Computed values

Formula  Space group  System  Theory  Remark  Result  expt.
MgLaNi<sub>2</sub>Ge<sub>2</sub>  #164  -  LAK  -  density of states N(E) averaged over approximately E<sub>F</sub> ± 0.2 eV 0.614 states/eV per atom  -
La<sub>2</sub>CuO<sub>2</sub>  #139  -  DFT-HSE06  without LO-TO splitting  highest phonon wavenumber at q = 0 (without LO–TO splitting) 426 1/cm  -
CaPbTe<sub>2</sub>  #166  -  DFT-PBEsol  -  elastic stiffness coefficient c<sub>13</sub> 33.14 GPa; elastic stiffness coefficient c<sub>33</sub> 64.34 GPa; elastic stiffness coefficient c<sub>44</sub> 37.11 GPa; Voigt-Reuss-Hill Poisson ratio ν<sub>VRH</sub> 0.263; aggregate compressional wave velocity V<sub>P</sub> 3.408 km s⁻¹; transverse acoustic velocity v<sub>T</sub> in polycrystalline form 1.933 km s⁻¹  -
Ta<sub>2</sub>NiIrPt<sub>2</sub>Zn<sub>2</sub>  #21  (001) biaxial strain, ε = +0.8%  SOGGA  -  cell volume per atom 14.4 Å³/atom  -
W4GaGe  P4/mmm  -  DFT-r2SCAN  -  cell volume per atom 15.4 Å³/atom  -
Nb<sub>2</sub>MoZn  #123  -1.5% [110] uniaxial strain  PBEsol+DMFT  -  computed bandgap 0.00 eV  -
NiAs-type magnesium selenide  -  (0001) biaxial strain, ε = +1.5%  MS0  -  energy relative to the unstrained structure 4.212 meV per atom; average in-plane stress (σ<sub>xx</sub> + σ<sub>yy</sub>)/2 (tensile > 0) 2.230 GPa  -
Ta3Nb5Mo4  I4/mmm  -  LDA (VWN)  doubtful: it includes the strain energy of another functional's geometry  mixing enthalpy with respect to P4/mmm Ta<sub>2</sub>Mo and P4/mmm Nb<sub>2</sub>Mo 3.290 meV per atom  -
Ba<sub>2</sub>Zn<sub>3</sub>Ag  #166  -  HSE03+SOC  -  density of states N(E) averaged over approximately E<sub>F</sub> ± 0.2 eV 0.779 states/eV per atom  -
Sc<sub>2</sub>N  #164  -  DFT-HSE06  -  density of states N(E) averaged over approximately E<sub>F</sub> ± 0.2 eV 0.674 states/eV per atom; avg. Fermi velocity v<sub>F</sub> 3.144 10⁵ m/s; elastic stiffness coefficient c<sub>11</sub> 243.5 GPa; elastic stiffness coefficient c<sub>12</sub> 68.31 GPa; elastic stiffness coefficient c<sub>13</sub> 32.08 GPa; elastic stiffness coefficient c<sub>33</sub> 218.8 GPa  -
Sn<sub>5</sub>S<sub>3</sub>Se<sub>2</sub>  #12  -  PBEsol+SOC  doubtful: it includes the strain energy of another functional's geometry  formation energy per atom -0.45 eV/atom  -
bcc molybdenum  -  (110) biaxial strain, ε = -1.6%  DFT (LDA)  -  cell volume per atom 14.8 Å³/atom  unstrained Mo (Im-3m): volume = 15.59 Å³/atom (diffraction)
AgAlTe<sub>2</sub> (silver aluminum telluride)  #166  -  TASK  -  density of states N(E) averaged over approximately E<sub>F</sub> ± 0.2 eV 0.154 states/eV per atom; avg. Fermi velocity v<sub>F</sub> 4.433 10⁵ m/s  -
Hg<sub>3</sub>STe<sub>2</sub>  #186  -  Stillinger-Weber (force field)  -  Hill shear modulus 16.11 GPa; E<sub>VRH</sub> 43.53 GPa; elastic stiffness coefficient c<sub>11</sub> 70.85 GPa; elastic stiffness coefficient c<sub>12</sub> 39.45 GPa; elastic stiffness coefficient c<sub>13</sub> 35.50 GPa; elastic stiffness coefficient c<sub>33</sub> 76.09 GPa  -
Cd<sub>4</sub>HgSeTe<sub>4</sub>  #82  +2.4% [110] uniaxial strain  DFT-r2SCAN  -  min. optical phonon freq. at Γ (imag. as negative) 31.62 1/cm  -
Nb<sub>2</sub>In  #139  -  PBEsol+DMFT  -  largest persistent d-electron local moment in the paramagnet 0.131 Bohr magnetons; highest instantaneous on-site magnetic moment of the d electrons 1.754 Bohr magnetons; quasiparticle mass enhancement 1/Z 1.135  -
titanium niobium tungsten nitride (TiNbW2N4)  Pmm2  -  optPBE-vdW  doubtful: it includes the strain energy of another functional's geometry  formation energy per atom -0.90 eV/atom  -
Al<sub>5</sub>As<sub>3</sub>Se<sub>3</sub>  #25  -  PBEsol+D3(BJ)  -  cell volume per atom 23.0 Å³/atom  -
InAlPSb  #6  -  revTPSS  doubtful: the gap is so narrow that the bands may be inverted  m<sub>e</sub>* 0.09 m_0  -
NaBaScWO<sub>6</sub>  #216  -  DFT-PBEsol  -  min. optical phonon freq. at Γ (imag. as negative) -36.78 1/cm; relative permittivity ε<sub>r</sub> (electronic contribution, averaged over directions) 5.171; polarization-averaged long-wavelength refractive index 2.274; extraordinary minus ordinary refractive index 0.000  -
CaNiSi<sub>2</sub>  #160  -  DFT-PBEsol  -  direction-averaged ρλ 19.00 10⁻¹⁶ Ω m²; ρλ perpendicular to the c-axis 15.58 10⁻¹⁶ Ω m²; ρ<sub>0λ</sub> along c 33.94 10⁻¹⁶ Ω m²; Voigt-Reuss-Hill Poisson ratio ν<sub>VRH</sub> 0.273; aggregate compressional wave velocity V<sub>P</sub> 6.443 km s⁻¹; transverse acoustic velocity v<sub>T</sub> in polycrystalline form 3.603 km s⁻¹  -
InGa<sub>2</sub>N<sub>2</sub>Sb  #8  -  MACE-MPA-0 (machine-learned potential)  -  cell volume per atom 20.1 Å³/atom  -
B1 barium oxide  -  (001) biaxial strain, ε = -1.2%  DFT-PBEsol  -  min. optical phonon freq. at Γ (imag. as negative) -42.56 1/cm; relative permittivity ε<sub>r</sub> (electronic contribution, averaged over directions) 4.293; polarization-averaged long-wavelength refractive index 2.072; extraordinary minus ordinary refractive index -0.015  unstrained BaO (Fm-3m): electronic permittivity = 3.9 (square of refractive index), refractive index = 1.98 (at 589 nm, made by fusion)
Sr<sub>2</sub>ZnSbBi  #59  -  DFT-PBEsol  -  Hill shear modulus 20.13 GPa; E<sub>VRH</sub> 50.88 GPa; Voigt-Reuss-Hill Poisson ratio ν<sub>VRH</sub> 0.264; aggregate compressional wave velocity V<sub>P</sub> 3.239 km s⁻¹; transverse acoustic velocity v<sub>T</sub> in polycrystalline form 1.835 km s⁻¹; θ<sub>D</sub> from the mean sound velocity 191.9 K  -